Calculated properties

| Compound | Space group | Method | Remark | Result | experiment |
|---|---|---|---|---|---|
| K2Ti2O5 | C2/m | DFT-r2SCAN | - | computed Eg^dir 3.81 eV | - |
| Na4(BH4)3Br | I-42m | DFT-HSE06 | - | computed Eg^dir 7.32 eV | - |
| K3Ta2As4O12Cl | P-3 | DFT-HSE06 | - | computed Eg^dir 4.72 eV; computed band gap with SOC 4.26 eV | - |
| Pa4HfV4Si3O28 | R3 | DFT-HSE06 | - | computed Eg^dir 4.53 eV | - |
| Ca2Nd2Mn2O9 | P2_1/c | DFT-HSE06 | 4f levels left out | computed Eg^dir 3.99 eV | - |
| CuHgTeI | Pmma | HSE06+D3 | - | computed Eg^dir 2.01 eV; computed band gap with SOC 1.81 eV; theoretical density 7.20 g cm⁻³; energy relative to competing phases 39 meV atom⁻¹ | - |
| GeO2 | I41/amd | DFT-HSE06 | - | computed Eg^dir 5.21 eV; computed band gap with SOC 4.56 eV; theoretical density 5.62 g cm⁻³; energy relative to competing phases 67 meV atom⁻¹ | GeO2 (rutile, P42/mnm): band gap 4.68 eV (10 K, optical absorption), band gap 4.68 eV; GeO2 (α): density 6.239 g/cm³ |
| α-GeSe | Pnma | DFT-HSE06 | - | computed Eg^dir 1.36 eV | smallest direct gap 1.15 eV (single crystal, room-temperature absorption) |
| Ca2MnO4 | Pbam | DFT-HSE06 | - | computed Eg^dir 3.49 eV; theoretical density 4.04 g cm⁻³; energy relative to competing phases 53 meV atom⁻¹ | Ca2MnO4 (K2NiF4 type, I4/mmm): density 4.067 g/cm³ (powder, 298 K, from measured lattice constants, X-ray density) |
| Zr3O3N2 | Cmcm | DFT-r2SCAN | - | computed Eg^dir 3.40 eV | - |
| Al2TeO6 | P321 | DFT-HSE06 | - | computed Eg^dir 5.07 eV; computed band gap with SOC 5.08 eV | - |
| ZnWN2 | P63mc | DFT-HSE06 | - | computed Eg^dir 1.98 eV; computed band gap with SOC 0.56 eV | - |